First-principles data

Sc₂PC (R3̄m, #166) / PBEsol / resistivity–mean free path product in the basal plane: 10.39 10⁻¹⁶ Ω m² / ν_VRH: 0.286 / longitudinal acoustic velocity (polycrystalline average): 7.557 km s⁻¹ / shear sound speed (polycrystalline): 4.139 km s⁻¹ / Debye temperature from elastic constants: 556.5 K
Mo₂Al₃ (C2/m, #12) / r2SCAN / resistivity ρ at 300 K: 59.4 μΩ·cm
CuAu-ordered CuInS2 (P-4m2), -0.5% biaxial strain in the (001) plane / r2SCAN / calculated lowest direct bandgap: 0.336 eV; vs experiment: unstrained CuInS2 (I-42d): band gap 1.54 eV (direct)
beta-Mg₂Si / LDA / volume per atom: 20.4 Å3/atom; vs experiment: volume 21.34 Å³/atom (diffraction)